Computed values

| compound | space group | system | experiment | theory | remark | result |
|---|---|---|---|---|---|---|
| CuPt-ordered GaAlAs2 | - | (11-20) facet, 8.1 Å thick | - | PBE+D3(BJ) | - | ionisation energy 5.06 eV |
| zinc-blende SiGe | - | (1 1 0) facet, 9.9 Å layer with hydrogen surface passivation | - | optB88-vdW | - | conduction band minimum below the vacuum level 3.62 eV |
| Ba3SrZr4O12 | Im-3m | - | - | DFT-PBE | - | highest zone-center phonon frequency of the computed cell 752.6 cm⁻¹ |
| WMo3Se2Te6 | P3m1, #156 | neutral Mo-site vacancy (site 1 of 3), supercell size: 36 atoms | - | r2SCAN+rVV10 | - | calculated energy separation between the highest filled and lowest empty states 0.000 eV |
| RbKSe3 | P1, #1 | Te atom occupying a Se lattice site (site 2 of 4), 1/18 substitution | - | DFT (LDA) | doubtful: it includes the strain energy of another functional's geometry | substitution energy 0.41 eV |
| cubic ZnS | - | As atom occupying a S lattice site, 1/16 substitution | - | PBEsol+D3 | - | substitution energy 2.93 eV |
| ZnTlGaO4 | R3m, #160 | - | - | SevenNet-0+D3(BJ) (machine-learned potential) | - | mean atomic volume 12.6 Å3/atom |
| C | Fd-3m | (110) surface, 6.3 Å film, hydrogen-capped | - | DFT-PBEsol | - | ionisation energy 3.30 eV |
| PbSiC2 | P3m1 | neutral Pb vacancy (site 1 of 2), 32-atom cell, from the pure elements | - | DFT-PBEsol | - | defect formation energy -3.35 eV |
| PtInGa | F-43m, #216 | (1 1 0) facet, 6.5 Å thick | - | DFT-PBEsol | - | surface formation energy 1.03 J m-2 |
| CuZnS2 | P3m1, #156 | (11-20) facet, 3.7 Å thick | - | DFT-PBEsol | - | density of electronic states g(E) within roughly 0.2 eV on either side of the Fermi level 0.527 states/eV per atom |
| PtBi2 | I4/mmm, #139 | - | - | DFT-PBE | - | density of electronic states g(E) within roughly 0.2 eV on either side of the Fermi level 0.436 states/eV per atom; mean Fermi velocity ⟨v_F⟩ 7.560 10⁵ m/s |
| TiMoSe4 | P-6m2 | Nb substituting for Ti, 25% Nb | - | DFT (LDA) | - | density of electronic states g(E) within roughly 0.4 eV on either side of the Fermi level 0.373 states/eV per atom |
| hexagonal Li3Sb | - | (0001) facet, 4.2 Å thick | Li3Sb (Fm-3m): smallest direct gap 3.1 eV (film, optical) | PW91 | - | calculated E_g (direct) 1.288 eV |
| Rb2SnF6 | P-3m1 | - | - | DFT-r2SCAN | - | calculated width of the largest electronic gap close to E_F 6.404 eV; calculated energy separation between the highest filled and lowest empty states 6.404 eV |
| HfMoO5 | Pmc21, #26 | - | - | DFT-PBEsol | - | bulk modulus K 23 GPa |